NiSiZr (I4/mmm); MACE-MPA-0 (machine-learned potential); E_form: -0.87 eV/atom
C₂GeSi₂Sn₅ (Cm); AM05; electronic density of states near the Fermi level (within about 0.4 eV): 0.093 states/eV per atom; Sn₅GeSi₄–Sn₅GeC₄ mixing energy (Imm2 endmembers as reference): 62.09 meV atom⁻¹
Ag2HgSiSSe3 (Cm); TPSS (remark: doubtful: it includes the strain energy of another functional's geometry); E_form: -0.23 eV/atom
Ga₂Ir (P6̄2m); rev-vdW-DF2; volume: 15.1 Å³/atom; vs measured: Ga2Ir (Cmcm): volume = 15.32 Å³/atom (diffraction)
AuHfIrSn (I4̄m2); PET-OMAD-S (machine-learned potential) (remark: doubtful: the cell is unstable against strain in DFT); elastic stiffness constant C11: 195.3 GPa; elastic stiffness constant C12: 128.0 GPa; elastic stiffness constant C13: 169.9 GPa; elastic stiffness constant C33: 196.3 GPa; elastic stiffness constant C44: 51.48 GPa
GeS₄Sc₂ (R3̄m); LDA; E_form: -0.93 eV/atom
BaGePd₂ (R3̄m); r²SCAN; intrinsic resistivity at 300 K: 19.5 μΩ-cm
VNi2Ag (P4/mmm); r²SCAN (remark: doubtful); mean magnitude of the group velocity on the Fermi surface: 3.004 10⁵ m/s
AlCdIn₃O₈Zn (R3m); r2SCAN+rVV10; E_form: -1.94 eV/atom
Pb₃Se₂Te₃Zn₂ (R3m); r²SCAN; CBM effective mass: 0.48 m₀
PtRb₂ (Fm3̄m); WC (remark: doubtful); harmonic mean of the directional hole effective masses: 6.612 m₀
ordered MoS₀.₂₅Te₁.₇₅ (P3m1), under uniaxial strain of -3% in the [0001] direction; rVV10; strain-induced change in total energy: 4.104 meV atom⁻¹; uniaxial stress (tension positive): -1.844 GPa
CaMo₂O₄ (I4₁/amd), under uniaxial strain of +3.6% in the [100] direction; PBEsol; magnetic moment: 0.00 μ_B/atom
Ge4SiC3 (P3m1); LDA (remark: without LO-TO splitting); top zone-centre optical mode: 1021 cm⁻¹
CaGe₂Se₄Sr (P2/m), (001) biaxial strain, ε = +1.2%; PBEsol; frequency of the lowest Γ-point optical mode (negative values denote imaginary frequencies): 11.31 cm⁻¹
AgIn₃P₂Se₂ (P4̄m2); PET-OMAD-S (machine-learned potential); volume: 26.3 Å³/atom